Crystal	Symmetry	Case	measured	Method	Remark	Result
hexagonal AuInSn2	P-6m2, No. 187	-	-	GGA-PBEsol	-	formation energy per atom -0.07 eV atom⁻¹
tetragonal Mg3SSe2	I-4m2, No. 119	Sb_Se defect, 10% Sb doping	-	GGA-PBE	-	calculated maximum bandgap in the neighbourhood of the Fermi energy 1.336 eV; calculated ε(lowest unoccupied) − ε(highest occupied) 0.362 eV
tetragonal In2Te5	I4/m, No. 87	(100) slab, 12.0 Å thick layer	-	GGA-PBEsol	-	ionisation energy 5.39 eV
GaAs	-	-	formation enthalpy -71 kJ/mol (298 K)	GGA-PBEsol	doubtful: it includes the strain energy of another functional's geometry	formation energy per atom -0.33 eV atom⁻¹
orthorhombic Ta2F	Fmmm, No. 69	-	-	r²SCAN	-	N(E) within ~0.4 eV of E_F 0.607 states/eV per atom
α-quartz BeF2	P3_121, No. 152	(0001) slab, 10.6 Å thick layer	-	DFT-LDA	-	calculated E_g^dir 6.601 eV
M'-YTaO4	-	N_O defect (3-fold site), 12.5% N doping	-	GGA-PBE	-	total spin moment m_s of the cell 1 μ_B; max. atomic spin moment m_s 0.545 μ_B
rhombohedral ordered Si0.5Ge0.5	R-3m, No. 166	-	-	PET-OMat-S (machine-learned potential)	-	formation energy per atom 0.02 eV atom⁻¹
tetragonal Ti2ZrCN2	I4/mmm, No. 139	-	-	GGA-PBEsol	-	B_0 266 GPa
monoclinic Ga2O3	-	(100) slab, 6.0 Å thick layer	electron affinity 4 eV (single crystal, (100) face, photoemission spectroscopy)	GGA-PBE	-	conduction band minimum below the vacuum level 4.80 eV
ordered Hf0.5Ti0.5Te2	-	neutral V_Ti defect in a sheet, 36-atom simulation cell	-	rev-vdW-DF2	-	electron work function 5.18 eV
L12 HfIr3	-	neutral O_i defect, 32-atom simulation cell	-	r²SCAN	-	N(E) within ~0.4 eV of E_F 0.590 states/eV per atom